Simulation summary

When Si [Ia-3] is calculated with DFT-PBEsol, the volume is 18 A^3/atom. When it is measured, the volume is 18.26 Å³/atom (diffraction). When O11SbScTi4 [Cm] is calculated with r2SCAN+D3(BJ)-ATM, the volume is 12 A^3/atom.